Simulation summary

trigonal Ru3CuAl2 [No. 164], (11-20) face, 8.4 Å thick film; HISS; theoretical energy gap 0.00 eV
anti-Ruddlesden-Popper Na4OI2; HISS; theoretical energy gap 4.33 eV
monoclinic In4Sb4Se3S [No. 8]; TPSSh; theoretical energy gap 1.40 eV
C40 VSi2 [P6222]; HSE06; theoretical energy gap 0.00 eV; vs lab value: band gap 0 eV (a metal, no gap)
tetragonal Mo5Al3 [No. 140], (001) face, 6.6 Å thick film; HSE06; theoretical energy gap 0.00 eV
tetragonal WRh3 [No. 139], (100) face, 5.7 Å thick film; HSE06; theoretical energy gap 0.00 eV
Zr2NbBi [P4/mmm]; HSE03; theoretical energy gap 0.00 eV
tetragonal RhNi [No. 141]; HSE06; theoretical energy gap 0.00 eV
wolframite-type gallium orthotantalate, (010) face, 11.2 Å thick film; HISS+SOC; theoretical energy gap 5.72 eV; vs lab value: bulk GaTaO4 (P2/c): band gap 4.61 eV (powder, diffuse reflectance)
orthorhombic MoW2Ge3Si3 [No. 38]; HSE06; theoretical energy gap 0.00 eV
HfVO4 [P2/c], (010) surface, 5.1 Å film; HSE06; theoretical energy gap 2.64 eV
tetragonal Be2SnSiP4 [No. 82], (100) face, 13.1 Å thick film; PBEsol; theoretical energy gap 0.00 eV
tetragonal GaGe2Bi [No. 122], (110) face, 4.2 Å thick film; WC; theoretical energy gap 0.00 eV
tetragonal Mg4ZnIn5 [No. 123], (101) face, 12.6 Å thick film; HSE06; theoretical energy gap 0.00 eV
Cu3Au-type TiPt3, (311) face, 3.5 Å thick film; HSE06; theoretical energy gap 0.00 eV
trigonal Mg6RhAg2 [No. 164], (0001) face, 8.7 Å thick film; HSE06; theoretical energy gap 0.00 eV